Calculated properties

According to PET-OMat-S (machine-learned potential), tetragonal strontium magnesium tungstate (biaxial ε_∥ = -1%, (001) plane) has a lowest Γ-point phonon frequency excluding acoustic modes (imaginary reported as negative) of 49.46 1/cm.

At the PBE+D3 level, In3AlO6 (space group Cm, monoclinic) shows an effective mass of electrons of 0.18 m_e.

According to PBE+D3(BJ), CaCuOS (space group Pmmm) (at 20 GPa) has a calculated energy gap of 0.00 eV.

According to PBE, TiTaN2 (space group P3m1, trigonal) (biaxial ε_∥ = +2.4%, (0001) plane) has a density of states within about 0.2 eV of the Fermi energy of 0.661 states/eV per atom and an average Fermi velocity of 2.968 10⁵ m/s.

According to PBEsol, WMo (space group Imma, orthorhombic) (uniaxial strain ∥ [010]: +2.4%, transverse dimensions constant) has a calculated energy gap of 0.00 eV.

At the r²SCAN level, PbTiO3 (space group Pm-3m) (on the lattice of PbSnO3) (remark: doubtful) shows a harmonic mean of the directional hole effective masses of 0.519 m_e.

At the PBE level, a nanosheet of CrNb2S6 shows a magnetization M of 0.37 μB/atom.

At the PBEsol level, CdMg4S5 (space group P3m1, trigonal) shows a density of 2.674 g/cm^3, a ⟨d_NN⟩ of 2.455 Å, a unit-cell parameter a of 4.047 Å, a unit-cell parameter c of 32.40 Å and an average distance from the Mg site to its 4 nearest neighbors of 2.451 Å.

According to PBE, La2YAlO6 (space group Pm, monoclinic) has an E_f of -3.30 eV per atom.

At the r²SCAN level, B2 PdCu (remark: doubtful) shows a density of states within about 0.2 eV of the Fermi energy of 0.568 states/eV per atom.

According to EAM (force field), C14 Laves phase TiFe2 (space group P6_3/mmc, hexagonal) (uniaxial strain ε = +3% along [11-20]) has a V/N of 13.4 Å^3/atom. Experimentally, unstrained TiFe2 (P63/mmc) has a volume of 12.89 Å³/atom (diffraction).

According to optB88-vdW, SnGeO4 (space group I4_1/a, tetragonal) (remark: doubtful) has a harmonic mean of the directional hole effective masses of 0.573 m_e.

According to optB86b-vdW, rhodium silicide (space group P2_1/c, monoclinic) (uniaxial strain ∥ [001]: -3.6%, transverse dimensions constant) (remark: doubtful: the average over energy may be far from the value at the Fermi level itself, and can even change the other way) has a density of states within about 0.2 eV of the Fermi energy of 0.079 states/eV per atom.

At the r²SCAN+D3(BJ) level, GaB7N8 (space group Imm2, orthorhombic) (pressurized to 1 GPa) shows a calculated energy gap of 1.41 eV.

At the CHGNet 0.3.0 (machine-learned potential) level, BST50 (space group P4/mmm, tetragonal) (biaxial ε_∥ = +2.4%, (100) plane) shows a V/N of 13.1 Å^3/atom.

According to r²SCAN, Li2TaNbO6 (space group R3) has an E_f of -2.83 eV per atom.